First-principles data

crystal, symmetry, case, theory, remark, result, expt.
double perovskite Ba₂CoMoO₆, -, -, vdW-DF2, -, electronic density of states near the Fermi level (within about 0.2 eV) 0.501 states/eV per atom; spin polarization near the Fermi level -99.99 %; max. atomic spin moment m_s 2.585 μ_B, "ordered moment 2 μB (for Co, 4 K, neutron diffraction)"
rocksalt titanium(IV) carbide, -, +1.5% biaxial strain in the (001) plane, MEAM (force field), -, volume 11.1 Å³ per atom, unstrained TiC (Fm-3m): volume 10.13 Å³/atom (diffraction)
tetragonal In₂PAs, "P4̄m2, No. 115", -, LDA, without LO-TO splitting, highest phonon wavenumber at q = 0 (without LO–TO splitting) 307 cm^-1, -
gahnite (zinc aluminate), -, -2.4% biaxial strain in the (001) plane, PBE, doubtful: the differences between the cells may be largely numerical noise or rounding, orientationally averaged effective hole mass (harmonic average) 1.216 m0, -
orthorhombic Ba₂PbTiO₆, "Pmm2, No. 25", -2.4% uniaxial strain along [100], r2SCAN, -, energy difference ΔE with respect to the unstrained lattice 6.211 meV atom⁻¹; uniaxial normal stress (compression negative) -5.605 GPa, -
tetragonal perovskite lead titanium oxide, -, -1.5% uniaxial strain along [001], SevenNet-0 (machine-learned potential), -, volume 14.1 Å³ per atom, "unstrained PbTiO3 (P4mm): volume 12.66 Å³/atom (90 K, diffraction)"
Ge2BiGaS5, P3m1, -, HSE03, -, computed E_gap 0.64 eV, -
orthorhombic TaIr₂WO₈, "Cmm2, No. 35", on the lattice of TaNb2WO8, PBEsol, doubtful, electronic density of states near the Fermi level (within about 0.4 eV) 0.336 states/eV per atom, -
NaLiBa6N2, P-6m2, +3% biaxial strain in the (0001) plane, RPBE, -, volume 43.9 Å³ per atom, -
tetragonal Ho₂VMn₅B₂, "P4/mbm, No. 127", -, PBE, -, a-axis length 9.241 angstrom; c-axis length 3.104 angstrom, -
BiSbS₃, -, "2D form, -0.75% uniaxial strain in its plane, at right angles to a shortest lattice vector", r2SCAN, -, energy difference ΔE with respect to the unstrained lattice 0.387 meV atom⁻¹; 2D uniaxial stress σ (positive in tension) -0.560 N/m, -
monoclinic Ga₂AlBP₄, "Pm, No. 6", -, MACE-MPA-0 (machine-learned potential), -, ΔE_f -0.28 eV atom⁻¹, -